| formula | symmetry | case | experimental value | method | average volume per atom [Å³/atom] |
|---|---|---|---|---|---|
| CeNi4Si | Cmmm | +0.75% biaxial strain in the (001) plane | - | PBE | 14.0 |
| Rb2AgBiCl6 | P4/mmm | - | - | PET-MAD-S 1.6 (machine-learned potential) | 32.0 |
| FeB-type YNi | Pnma, #62 | - | volume 20.34 Å³/atom (diffraction) | MACE-MPA-0 (machine-learned potential) | 20.3 |
| Pb4GeSn3 | P2 | +2% uniaxial strain along [001] | - | PBEsol | 36.2 |
| W3TaS4Se4 | P3m1, #156 | (0001) biaxial strain, ε = +0.8% | - | GFN1-xTB (tight binding) | 18.0 |
| LaYNb2O8 | P2, #3 | (100) biaxial strain, ε = +0.75% | - | PBEsol | 12.9 |
| AlTaO4 (aluminum tantalate) | Cmc21, #36 | - | AlTaO4 (C2/m): volume 11.73 Å³/atom (diffraction) | PBEsol | 11.9 |
| ScAlO3 | R3c | +3% biaxial strain in the (0001) plane | unstrained ScAlO3 (Pnma): volume 9.30 Å³/atom (diffraction) | PBE | 10.4 |
| AgHF2 (silver bifluoride) | R-3m, #166 | - | - | PBEsol | 13.8 |
| Au5CuSn6 | P-3m1, #164 | - | - | PBEsol | 21.8 |
| Ta4NbN5 | Amm2, #38 | - | - | CHGNet 0.3.0 (machine-learned potential) | 10.9 |
| Mn3SnC | Pm-3m, #221 | - | - | SevenNet-0 (machine-learned potential) | 11.8 |